First-principles data

- GeBiTe3 (P-31m): rVV10 modulus of rigidity (Hill average) 12.93 GPa, polycrystalline Young's modulus (Hill) 33.35 GPa, single-crystal elastic constant C11 57.00 GPa, single-crystal elastic constant C12 19.47 GPa, single-crystal elastic constant C13 16.40 GPa, single-crystal elastic constant C33 30.68 GPa
- SbAsP6 (R3): r2SCAN+D4 (remark: doubtful) ε(0) 18.7
- MgAl2S4 (magnesium thioaluminate) (R-3m): M05 computed direct band gap 4.328 eV; vs expt.: MgAl2S4 (Pnma): band gap = 4.33 eV (single crystal, 13 K, optical absorption)
- CoB (cobalt monoboride) (Pnma): DFT (r2SCAN) wavenumber of the lowest-lying optical phonon at the Brillouin zone centre (negative if imaginary) 201.6 cm^-1
- Ta3Nb5AlGaGe2 (P1): r2SCAN+SOC average volume per atom 17.0 Å³ per atom
- CsNbOBrCl3 (P1): TPSS (remark: doubtful) electron effective mass m* 3.07 m_e
- La4Zn4As3P (Imm2): PET-OMat-S (machine-learned potential) E_form -0.85 eV per atom
- Ru2Al3 (I4/mmm): DFT (r2SCAN) wavenumber of the lowest-lying optical phonon at the Brillouin zone centre (negative if imaginary) 148.8 cm^-1